* stannite-type CZGeSe, pressurized to 2 GPa: PET-OMAD-S (machine-learned potential) volume per atom 21 Å3/atom; vs measured: Cu2ZnGeSe4 (I-42m) at ambient pressure: volume 21.73 Å³/atom (diffraction)
* SnWS2Se2 (No. 160): r2SCAN+D3(BJ) volume per atom 22 Å3/atom
* Ni7PdPtMn3 (No. 69): PET-OMat-S (machine-learned potential) volume per atom 12 Å3/atom
* ReMo4S6Te4 (No. 160), pressurized to 2 GPa: rev-vdW-DF2 volume per atom 20 Å3/atom